{"compound": "Yb2O2Te", "space_group": "P-3m1", "system": "3 GPa", "method": "PBEsol", "elastic constant C33 [GPa]": 237.0, "elastic constant C44 [GPa]": 85.20, "Poisson's ratio (Hill average)": 0.265, "longitudinal speed of sound in a polycrystal [km/s]": 4.784, "transverse speed of sound in a polycrystal [km/s]": 2.706, "elastic Debye temperature [K]": 348.5}
{"compound": "ThTeF2", "space_group": "Pmmn", "method": "mTASK", "hole mass (harmonic mean over directions) [m_e]": 0.447}
{"compound": "ordered Cs0.5K2.5P", "space_group": "P3m1", "method": "PBEsol+D3(BJ)", "remark": "doubtful: the gap is so narrow that the bands may be inverted", "hole mass (harmonic mean over directions) [m_e]": 1.773}
{"compound": "K2SiAsP", "space_group": "Ima2", "system": "-1.6% uniaxial strain along [001]", "method": "HSE06", "theoretical smallest direct gap [eV]": 2.357, "energy relative to the unstrained cell [meV/atom]": 0.734, "uniaxial stress, positive in tension [GPa]": -0.501}
{"compound": "Ge6SnSe8", "space_group": "R-3", "method": "r2SCAN+rVV10", "volume [Å³ per atom]": 26}
{"compound": "TaNbC2", "space_group": "Pm", "method": "r2SCAN", "density of states within about 0.4 eV of the Fermi level [states/eV per atom]": 0.325, "energy relative to the P2/m order [meV/atom]": 1.214}
{"compound": "ordered In0.75Al0.25P0.5Sb0.5", "space_group": "Amm2", "method": "r2SCAN", "hole mass (harmonic mean over directions) [m_e]": 0.276}
{"compound": "WCoNi6", "space_group": "P4/mmm", "method": "HSE06", "density of states within about 0.2 eV of the Fermi level [states/eV per atom]": 0.293, "spin polarisation near the Fermi level [%]": 42.05, "largest spin moment on one atom [μB]": 2.416}
{"compound": "Ba2Tl2O5", "space_group": "Ima2", "method": "r2SCAN", "volume [Å³ per atom]": 18, "observed": "Ba2Tl2O5 (Pnma): volume = 18.17 Å³/atom (diffraction)"}
{"compound": "KNaZn3O4", "space_group": "Cm", "system": "+2.25% biaxial strain parallel to (001)", "method": "r2SCAN", "electron effective mass [electron masses]": 0.29}
{"compound": "MgLa4Ag2Zn", "space_group": "R-3m", "system": "+0.5% uniaxial strain along [0001]", "method": "PBEsol", "theoretical band gap [eV]": 0.0}
{"compound": "MgNi2B2", "space_group": "I4/mmm", "method": "MACE-MPA-0 (machine-learned potential)", "elastic constant C44 [GPa]": 87.98, "Poisson's ratio (Hill average)": 0.280, "longitudinal speed of sound in a polycrystal [km/s]": 7.224, "transverse speed of sound in a polycrystal [km/s]": 3.992, "elastic Debye temperature [K]": 617.8}